First-principles data

Formula  Symmetry  System  Method  Remark  Result  lab value
rhombohedral SnGe2Sb2Te6  #160  -  r²SCAN+rVV10  -  density of electronic states g(E) within roughly 0.4 eV on either side of the Fermi level 0.225 states/eV per atom  -
Sc2InAlN4  P4/mmm  -  PBEsol  doubtful  mean electronic dielectric constant ε∞ 10.43  -
AgGaTe2  R3m  -  r²SCAN+rVV10  doubtful: it includes the strain energy of another functional's geometry  ΔEf 0.03 eV/atom  AgGaTe2 (I-42d): formation enthalpy = -0.3633 eV/atom
AlB2-type YB2  P6/mmm  +0.75% uniaxial strain along [1-100]  PBE  -  density of electronic states g(E) within roughly 0.2 eV on either side of the Fermi level 0.313 states/eV per atom; Fermi-surface average of vF 6.145 10⁵ m/s  -
orthorhombic Tl3B2Ta2NbO12  #38  lattice parameters set to K3B2Ta2NbO12 values  r²SCAN  -  hole effective mass (harmonic mean over directions) 1.022 m_e  -
monoclinic Ti2HfMoC4  #10  -  PBE  -  a-axis length 5.398 angstrom; lattice parameter b 3.122 angstrom; cell length c 5.416 angstrom; density 8.060 g/cm^3; average nearest-neighbor distance 2.185 angstrom; angle between the a and c axes of the conventional cell 109.2 °  -
sphalerite (zinc monosulfide)  -  -  optB88-vdW  -  calculated minimum vertical band gap 1.879 eV  band gap = 3.6 eV (sphalerite, at Γ)
hexagonal Li2ZnTiO4  #187  -  PBE  doubtful  hole effective mass (harmonic mean over directions) 0.947 m_e  -
trigonal tritin tetranitride  #159  -  PET-MAD-S 1.6 (machine-learned potential)  -  C44 44.00 GPa  -
L12 Pt3In  #221  -  revPBE  -  volume 16.8 Å³ per atom  volume = 15.86 Å³/atom (diffraction)
tetragonal K2ClBr  #123  -  PBE  -  hole effective mass (harmonic mean over directions) 1.534 m_e  -
monoclinic Sr3CdFe2O6  #12  ε_biax = -1.6% in the (100) plane  PBE  -  a-axis length 9.141 angstrom; lattice parameter b 5.698 angstrom; cell length c 6.652 angstrom; density 5.659 g/cm^3; average nearest-neighbor distance 2.112 angstrom; distance from strontium to the closest atom in its first coordination shell 2.628 angstrom  -
KCaCO3F  P-6m2  -  vdW-DF-cx  -  calculated band-gap energy 4.43 eV  -
orthorhombic W2GeSiO8  #47  -  r²SCAN  -  density of electronic states g(E) within roughly 0.4 eV on either side of the Fermi level 0.306 states/eV per atom  -
tetragonal niobium oxide trichloride  #113  -  PET-OMat-S+D3(BJ) (machine-learned potential)  -  volume 23.4 Å³ per atom  volume = 23.43 Å³/atom (diffraction)
Ag8Cu7Al  P3m1  +0.75% uniaxial strain along [11-20]  EAM (force field)  -  elastic strain energy 0.233 meV/atom; axial stress under uniaxial loading (tensile positive) 0.648 GPa  -